Q: What does PBEsol0 give for AuBr2Cu (P3m1)?
A: The computed band gap E_g is 1.38 eV.

Q: What does GW (G₀W₀@PBEsol) give for rhombohedral barium titanate ((0001) plane strained biaxially by -2%)?
A: The computed band gap E_g is 4.12 eV.
Experiment gives BaTiO3 (P4mm) a band gap of 3.3 eV (n-type).

Q: What does HSE06@PBE give for ordered W0.5Mo0.5Te2 (P-6m2) (-2.4% biaxial (0001) strain at constant perpendicular cell length)?
A: The computed band gap E_g is 0.99 eV.

Task: estimate the HSE06@PBE result for ordered Mg0.5Zn0.5Se (R3m) (uniaxial strain ∥ [11-20]: +1%).
Answer: computed band gap E_g 2.59 eV

Q: What does HSE06@PBE give for ordered W0.5Mo0.5O3 (Amm2) (at 4.5 GPa)?
A: The computed band gap E_g is 2.92 eV.

Q: What does HSE06@PBE give for WMo3Te8 (P-6m2)?
A: The computed band gap E_g is 1.09 eV.

Task: estimate the r2SCAN result for Hf2ZrGeO8 (P2/m) (-1.5% biaxial strain in the (001) plane, other dimensions held).
Answer: computed band gap E_g 3.39 eV

Task: estimate the GLLB-SC result for an atomically thin sheet of molybdenum ditelluride.
Answer: computed band gap E_g 1.51 eV

Q: What does B3PW91 give for ordered CdS0.5Te0.5 (P3m1)?
A: The computed band gap E_g is 1.08 eV.

Task: estimate the LDA result for ordered Ge2.5Si0.5N4 (F-43m) (+3% biaxial (111) strain at constant perpendicular cell length).
Answer: computed band gap E_g 1.24 eV

Task: estimate the HSE06@PBE result for Be2C (Fm-3m) (+3% uniaxial strain along [110]).
Answer: computed band gap E_g 1.67 eV

Task: estimate the LDA result for dhcp magnesium (P63/mmc) (starting from the P63/mmc structure).
Answer: computed band gap E_g 0.00 eV
Measurements on Mg (phase not stated) find a band gap of 0 eV (a metal, no gap).

Task: estimate the PW91 result for MoSi8Ti2Zr (C222).
Answer: computed band gap E_g 0.00 eV

Task: estimate the r2SCAN result for AlInO3 (R32) (uniaxially strained by +2.25% along [0001], zero transverse strain).
Answer: computed band gap E_g 3.12 eV

Q: What does HSE06@PBE give for KHF2 (I4/mcm)?
A: The computed band gap E_g is 9.80 eV.

Task: estimate the r2SCAN result for Au5Cu3 (I4/mmm).
Answer: computed band gap E_g 0.00 eV

Task: estimate the HSE06 result for HfO9Sr3Ti2 (P4/mmm) ((110) plane strained biaxially by +1.6%).
Answer: computed band gap E_g 3.15 eV

Q: What does HSE03 give for O6SnSr2Ti (I4/m) (uniaxial strain ∥ [110]: +1%)?
A: The computed band gap E_g is 4.11 eV.

Task: estimate the PBE result for GeN2OSi (Cm) (uniaxial strain ∥ [001]: +2.4%).
Answer: computed band gap E_g 3.48 eV

Q: What does PBEsol+D3(BJ) give for Pb5S2Se2Te (I-4m2)?
A: The computed band gap E_g is 0.17 eV.

Q: What does LDA give for ordered AlP0.5As0.5 (R3m) (+2.4% biaxial (0001) strain at constant perpendicular cell length)?
A: The computed band gap E_g is 1.32 eV.

Task: estimate the GW (G₀W₀@PBEsol) result for CsKPtF6 (F-43m).
Answer: computed band gap E_g 6.87 eV

Task: estimate the PBE0+D3(BJ) result for ordered Mg0.5Zn0.5O (Pmn21).
Answer: computed band gap E_g 4.04 eV
In the lab, Mg0.5Zn0.5O (alloy) shows a band gap of 4.5 eV (film).

Q: What does LDA give for CuHFCl (R3m) (+2% biaxial strain in the (0001) plane)?
A: The computed band gap E_g is 0.92 eV.

Q: What does B3LYP give for β-cesium lead iodide ((001) plane strained biaxially by -3%)?
A: The computed band gap E_g is 2.20 eV.

Task: estimate the PBEsol result for CdS3SeZn3 (Pm) ((001) plane strained biaxially by +1.5%).
Answer: computed band gap E_g 1.44 eV

Q: What does PBE give for GeO8SnTi2 (Pmmm)?
A: The computed band gap E_g is 1.28 eV.

Task: estimate the WC result for BaC2O6Zn (R-3m).
Answer: computed band gap E_g 3.02 eV

Task: estimate the PBEsol result for α-silicon nitride (P31c) (uniaxially strained by +1.5% along [1-100], zero transverse strain).
Answer: computed band gap E_g 4.40 eV
As measured, unstrained Si3N4 (P31c) has an optical gap of 5.6 eV (powder, diffuse reflectance edge).

Task: estimate the B3LYP result for zirconium silicate (F-43m) ((110) plane strained biaxially by -1.5%).
Answer: computed band gap E_g 6.64 eV
Experimentally, unstrained ZrSiO4 (I41/amd) has a band gap of 7.1 eV (estimate from synchrotron-excited luminescence spectra).

Q: What does GFN1-xTB (tight binding) give for Mo2S8TaW (Imm2)?
A: The computed band gap E_g is 0.00 eV.

Q: What does HSE06@PBE give for Al2GaInO6 (Cm) (uniaxial strain ∥ [100]: -1%)?
A: The computed band gap E_g is 3.85 eV.